Simulation summary

Crystal	Symmetry	System	measured	Theory	Remark	Result
TiAlTa2C4	P2/m	-	-	r2SCAN+D3(BJ)+SOC	-	volume 10.4 Å³ per atom
Sr2Sb2O2S3	C2/m	-	-	BEEF-vdW	-	transverse speed of sound in a polycrystal 2.101 km/s; elastic Debye temperature 246.4 K
AgCsO₂	Pmmm	-	-	SCAN	-	hole mass (harmonic mean over directions) 1.922 m_e
Ag4Al	Immm	-	-	PET-OMAD-S (machine-learned potential)	-	bulk modulus 111 GPa
Ge₅SSe₃Te	R3m	under an applied pressure of 6 GPa	-	HSEsol+SOC	-	calculated smallest direct gap 0.243 eV
A15 AuTa₃	Pm3̄n	-	volume = 17.78 Å³/atom (diffraction)	PBEsol	-	volume 17.3 Å³ per atom
Bi₂BaO₄	Cmcm	-	-	PBEsol	-	calculated smallest direct gap 1.383 eV
Be4IrIn	F-43m	-	-	PBEsol	-	bulk modulus 176 GPa
SnCaO₃	R3̄	ε_[112̄0] = -3%, uniaxial	unstrained SnCaO3 (R-3): band gap = 4.4 eV (powder, optical absorption)	HSE06	-	calculated band gap 4.89 eV
GaB₄As₄Sb	Imm2	-	-	PET-MAD-S 1.6 (machine-learned potential)	-	formation energy 0.02 eV per atom
L12 Ir₃Ti	Pm3̄m	-	-	PBEsol	without LO-TO splitting	highest zone-center phonon 217 cm⁻¹
NaBe4As3	P4/mmm	-	-	GW (G₀W₀@HSE06)	-	calculated band gap 0.98 eV
ScSnSbTe4	R3m	+2% uniaxial strain along [0001]	-	rVV10	-	lowest optical phonon at the zone centre (negative if imaginary) 29.64 cm⁻¹
CdHg3S4	R3m	at 0.5 GPa	-	SevenNet-0 (machine-learned potential)	-	lowest optical phonon at the zone centre (negative if imaginary) 14.80 cm⁻¹
Cu₃SrBa₂O₆	C2/m	-	-	r2SCAN+D3(BJ)-ATM	-	density of states within about 0.4 eV of the Fermi level 0.195 states/eV per atom; energy of mixing from SrCuO2 and BaCuO2 in the P4/mmm structure 12.21 meV/atom
Ti₃STe₅	P3m1	cell parameters taken from Zr₃STe₅	-	SCAN+rVV10	-	density of states within about 0.2 eV of the Fermi level 0.445 states/eV per atom